With r²SCAN, we obtain for Ca<sub>2</sub>CdIn<sub>6</sub> (P-3m1, no. 164) (at the lattice parameters of Sr<sub>2</sub>In<sub>6</sub>Cd) a density of states within about 0.2 eV of the Fermi level of 0.395 states/eV per atom.
Calculations on BiCu<sub>2</sub>In<sub>2</sub>Sb (P-4m2, no. 115) with PET-MAD-S 1.6 (machine-learned potential) yield an elastic constant C11 of 78.19 GPa, an elastic constant C12 of 76.24 GPa, an elastic constant C13 of 51.82 GPa, an elastic constant C33 of 101.4 GPa and an elastic constant C44 of -1.75 GPa.
Calculations on C<sub>7</sub>Si<sub>4</sub>Ti<sub>3</sub> (R3m, no. 160) with GGA-PBEsol yield an energy of formation of -0.14 eV per atom.
Calculations on Ba<sub>2</sub>NiO<sub>6</sub>Re (Fm-3m, no. 225) with PBEsol+U yield a net moment of 0.21 μB per atom. Experimentally, it has a saturation moment per atom of 0.1 μB.
Calculations on AgAu<sub>5</sub>Sb (P4/mmm, no. 123) with vdW-DF yield a computed band gap of 0.00 eV.
With SevenNet-0 (machine-learned potential), we obtain for AsLuSb (P4/nmm, no. 129) an energy of formation of -0.73 eV per atom.
Calculations on AlCo<sub>2</sub> (P6<sub>3</sub>/mmc, no. 194) with LDA (remark: doubtful: it includes the strain energy of another functional's geometry) yield an energy of formation of -0.19 eV per atom.
Calculations on Co3Ge2Se2 (R-3m) with GGA-PBEsol yield a density of 7.972 g/cm³, a mean distance to the nearest neighbour of 2.349 Å, a lattice constant a of 5.147 Å, a lattice constant c of 13.07 Å and a mean distance from the Se site to its 3 nearest neighbours of 2.246 Å.
Calculations on Lu<sub>6</sub>O<sub>12</sub>Te (R-3, no. 148) (at the lattice parameters of Sc<sub>6</sub>TeO<sub>12</sub>) with SOGGA11 yield a hole mass (harmonic mean over directions) of 2.654 m_e.
With RPA@r2SCAN, we obtain for HfN<sub>4</sub>Zn<sub>2</sub>Zr (P2/m, no. 10) (remark: doubtful: it includes the strain energy of another functional's geometry) an energy of formation of -1.00 eV per atom.
Calculations on As<sub>3</sub>BiSe<sub>6</sub> (P2<sub>1</sub>/m, no. 11) (-1.5% biaxial strain parallel to (001)) with GW (G0W0 from r2SCAN) yield a computed smallest direct gap of 1.249 eV.
Calculations on CoHf<sub>5</sub>Mn<sub>4</sub> (P4/mmm, no. 123) (at the lattice parameters of Ti<sub>5</sub>Mn<sub>4</sub>Co) with GGA-PBEsol yield a mean distance to the nearest neighbour of 2.535 Å and a mean distance from the Hf site to its 8 nearest neighbours of 2.541 Å.
With SevenNet-0 (machine-learned potential), we obtain for wolframite-type magnesium wolframate (+0.5% biaxial strain parallel to (001)) an energy relative to the unstrained cell of 0.360 meV/atom and a mean in-plane stress, positive in tension of 1.009 GPa.
With PET-OMat-S (machine-learned potential), we obtain for ordered In2Ga0.5Al0.5Pd (P-6m2) a lowest optical phonon at the zone centre (negative if imaginary) of -54.83 cm⁻¹.
With HSE, we obtain for RuAsTe (P21) a mean electron mass of 2.43 electron masses.
With r²SCAN, we obtain for BrLaO<sub>2</sub>Sr (I4mm, no. 107) a mean electron mass of 0.49 electron masses.
With HSEsol, we obtain for Hf2Au4Cd3 (P-3m1) a volume of 18.6 Å³ per atom.
Calculations on Ba2MnN3 (P-1) with GGA-PBEsol yield a net moment of 0.00 μB per atom.
Calculations on CrIr<sub>6</sub>Ti (P-6m2, no. 187) with SevenNet-0 (machine-learned potential) (remark: without LO-TO splitting) yield a top optical phonon of 221 cm⁻¹.
With r2SCAN+D4, we obtain for C<sub>8</sub>H<sub>6</sub>O<sub>2</sub> (P2<sub>1</sub>/c, no. 14) a volume of 10.0 Å³ per atom.
Calculations on nickel tungsten oxide (P2/c, no. 13) with vdW-DF2 yield an onset of strong absorption (10 per μm) of 2.456 eV, a reflectance at 589 nm of 25.77 %, a refractive index at 589 nm of 3.040, an extinction coefficient at 589 nm of 0.243, a refractive index at 193 nm of 1.754 and an extinction coefficient at 193 nm of 1.093.
Calculations on Ni<sub>3</sub>Ti (Fm-3m, no. 225) with LDA yield a lowest optical phonon at the zone centre (negative if imaginary) of 166.6 cm⁻¹, a reflectance at 589 nm of 55.12 %, a refractive index at 589 nm of 4.134, an extinction coefficient at 589 nm of 3.239, a refractive index at 193 nm of 0.731 and an extinction coefficient at 193 nm of 1.652.
Calculations on NiPtSi<sub>2</sub>Ti<sub>2</sub> (R3m, no. 160) (uniaxial strain ∥ [11-20]: -1.2%) with PET-OMat-S+D3(BJ) (machine-learned potential) yield a volume of 15.2 Å³ per atom.
Calculations on Br<sub>2</sub>Cl<sub>2</sub>CsLu (R3m, no. 160) (under 0.5 GPa) with HSE06@PBE yield a computed smallest direct gap of 5.902 eV.
With HSE, we obtain for O<sub>3</sub>SbSc<sub>3</sub> (C2/m, no. 12) a computed band gap of 0.00 eV.
Calculations on delafossite CoO<sub>2</sub>Pd (R-3m, no. 166) with GGA-PBEsol yield a density of states within about 0.2 eV of the Fermi level of 0.169 states/eV per atom and a mean Fermi velocity of 5.071 10⁵ m/s.
Calculations on Ni<sub>3</sub>PtSi<sub>2</sub> (P-6m2, no. 187) with GGA-PBEsol yield an energy of formation of -0.52 eV per atom.
Calculations on As<sub>3</sub>B<sub>5</sub>NP (Imm2, no. 44) with r²SCAN yield a volume of 11.6 Å³ per atom.
Calculations on HfZr3O8 (I-42m) (+1.5% biaxial strain in the (100) plane) with MN15-L yield a median energy of the optical transitions of 9.042 eV.
Calculations on NbRu (P4/nmm, no. 129) with r²SCAN yield a density of 10.06 g/cm³, a mean distance to the nearest neighbour of 2.620 Å, a lattice constant a of 3.164 Å, a lattice constant c of 6.399 Å and a mean distance from the Ru site to its 14 nearest neighbours of 2.939 Å.
With r2SCAN+D3(BJ), we obtain for Hf<sub>3</sub>O<sub>2</sub>Ti (C2/m, no. 12) (at the lattice parameters of Hf<sub>3</sub>ZrO<sub>2</sub>) a density of states within about 0.4 eV of the Fermi level of 0.399 states/eV per atom.
Calculations on N-diniobium pentoxide (-1.2% biaxial strain parallel to (001)) with r2SCAN+D3(BJ)-ATM yield a mean electron mass of 0.72 electron masses. When Nb2O5 (α) is measured, the electron mass is 4 m_e (oxygen-deficient, n-type, Seebeck effect).